According to HSE06, the (1 1 0) surface of galena (lead sulfide) [Fm3̄m, No. 225] (8.5 Å film) has a computed band-gap energy of 2.10 eV. Measurements on bulk PbS (Fm-3m) find a band gap of 0.41 eV (bulk). At the HSE06 level, the (1 1 0) surface of AlN (aluminum nitride) [Fm3̄m, No. 225] (21.5 Å film) shows a computed band-gap energy of 2.42 eV. Experimentally, bulk AlN (phase not stated) has a band gap of 6.2 eV (extrapolated to 0 K, Varshni fit). At the revTPSS level, the hexagonal diamond silicon (101̄0) surface (10.0 Å film, hydrogen-capped) shows a computed band-gap energy of 0.79 eV. In the lab, bulk Si (4-layer polytype, P63/mmc) shows a band gap of 1.2 eV (optical transmission). According to HSE06, Ga₂InScY₂N₆ [Cm, No. 8] has a computed band-gap energy of 2.42 eV. At the HSEsol level, the (110) surface of chalcopyrite CuInSe2 [I-42d] (4.1 Å film) shows a computed band-gap energy of 2.23 eV. Measurements on bulk CuInSe2 (I-42d) find a band gap of 1.03 eV. According to PBEsol, the (11-20) surface of NaYS2 [R-3m] (3.9 Å film) has a computed band-gap energy of 3.10 eV. In the lab, NaYS2 (R-3m) shows an optical gap of 4.01 eV (at room temperature, from photoluminescence excitation spectra, on an Eu-doped single crystal). According to HSE06@PBE, chalcopyrite magnesium silicon nitride [I4̄2d, No. 122] has a computed band-gap energy of 4.76 eV. Experimentally, MgSiN2 (Pna21) has a band gap of 5.6 eV (X-ray emission and absorption). At the PBE level, the (010) surface of HfVSi4 [Amm2] (5.3 Å film) shows a computed band-gap energy of 0.00 eV.